Calculated properties

compound, space group, case, observed, theory, remark, result
2H-WS2, P63/mmc, -, volume = 17.68 Å³/atom (diffraction), rev-vdW-DF2, -, cell volume per atom 18.0 Å³/atom
ordered Cd0.25Hg0.75Se, P-42m, "neutral interstitial Cd, 32-atom simulation cell, -0.5% equibiaxial strain parallel to (001)", -, PBEsol, -, largest displacement magnitude among host-lattice atoms 3.027 angstrom
HfZrSi2O8, I-4, "neutral Si vacancy (site 1 of 2), 24-atom cell", -, PW91, -, total magnetization of the cell 4 μ_B; maximum local spin moment 0.586 μ_B
AlInN2, P-4m2, -, "Al0.5In0.5N (alloy, wurtzite, P63mc): optical gap = 2.56 eV (film, sputtered on sapphire, degenerate n-type 10^20-10^21 cm-3, Burstein-Moss shifted)", r2SCAN, -, calculated E_gap 1.57 eV
(100)-oriented CCaO surface, I4mm, 9.0 Å slab, -, PBE, doubtful: it includes the strain energy of another functional's geometry, E_surf 0.48 J/m^2
W3GeSi5, C2, "(001) surface, 19.9 Å film", -, LDA, -, vacuum work function 4.61 eV
(010)-oriented AuPdSn8 surface, C222, 11.5 Å slab, -, r2SCAN, doubtful, mean density of states in a window of roughly ±0.2 eV centred on EF 0.402 states/eV per atom
CsFKO3P, Pnma, -, -, SevenNet-0 (machine-learned potential), -, formation energy per atom -2.43 eV/atom
ordered Mo0.5W0.5S2, P-3m1, "substitutional Sb impurity at the W site, substituted fraction x = 1/8", -, PBE+D3(BJ), -, maximum local spin moment 0.154 μ_B
Cd8SSeTe6, Pmm2, -, -, Stillinger-Weber (force field), -, cell volume per atom 31.9 Å³/atom
KLiTe, P4/nmm, "substitutional Ba impurity at the K site, substituted fraction x = 1/8", -, PBE, "doubtful: the moment doesn't fit the electron count, so bands are partly filled on this k-mesh", total magnetization of the cell 0.847 μ_B; maximum local spin moment 0.139 μ_B
Hf2SeTe3, P3m1, "neutral Hf vacancy (next to 3 Se and 3 Te), 24-atom cell, from the pure elements", -, SevenNet-0 (machine-learned potential), doubtful: it includes the strain energy of another functional's geometry, ΔEf 3.62 eV